Simulation summary

formula  symmetry  system  theory  result  measured
fcc elemental ruthenium  -  -  PBEsol  elastic stiffness constant C44 263.1 GPa; Voigt-Reuss-Hill Poisson ratio ν_VRH 0.261; v_L (polycrystal) 6.953 km s⁻¹; v_t (polycrystal) 3.952 km s⁻¹; Θ_D (elastic) 552.2 K  Ru (P63/mmc): longitudinal speed of sound = 6.75 km/s (single crystal), Debye temperature = 555 K (compiled low-temperature limit); Ru (hcp, P63/mmc): Poisson's ratio = 0.25 (298 K, annealed), transverse speed of sound = 3740 m/s
wurtzite boron monophosphide  P63mc  pressurized to 2.5 GPa  PET-MAD-S 1.6 (machine-learned potential)  lowest zone-center optical phonon frequency (negative if imaginary) 228.3 cm⁻¹  -